Computed values

PbHg6S7 in R3m; MACE-MPA-0 (machine-learned potential); cell volume per atom 28.3 Å³/atom
Ta3NbC2 in Cm; GGA-PBEsol; cell volume per atom 13.7 Å³/atom
monoclinic H4FeO2Cl2 in #12; AM05; total magnetic moment per atom 0.44 μB/atom [observed: saturation moment per atom 0.4722 μB (in a saturating field, 4 K, static-field magnetization)]
tetragonal SiO2 (silicon dioxide) in #141; GGA-PBEsol; energy per atom referenced to the P6322 structure 124.5 meV/atom
rhombohedral K2Br3 in #167; r²SCAN; electronic density of states near the Fermi level (within about 0.2 eV) 1.060 states/eV per atom
rock-salt ScBi in Fm-3m, +0.5% uniaxial strain along [111]; r²SCAN; cell volume per atom 27.2 Å³/atom
AgLiTa2O6 in Cmmm; GGA-PBE; B0 158 GPa
trigonal Se in P3221; HSE; calculated minimum direct energy gap 1.151 eV [observed: smallest direct gap 1.95 eV (at an unstated temperature)]
chalcopyrite copper gallium selenide; PBE+D3(BJ); cell volume per atom 22.1 Å³/atom [observed: volume 21.76 Å³/atom (293 K, diffraction)]
tetragonal ordered Ga0.75Al0.25As in #115, +2% biaxial strain in the (001) plane; GFN1-xTB (tight binding); strain energy Es 4.222 meV/atom; avg. in-plane stress (+ = tension) 1.410 GPa
Sb2Te3 (antimony tritelluride), atomically thin sheet, +1.5% biaxial strain in its plane; HSE; calculated band gap 0.89 eV
AlIn3N4 in Cm, -1.5% biaxial strain in the (010) plane; LDA (remark: doubtful); orientationally averaged effective hole mass (harmonic average) 0.346 mₑ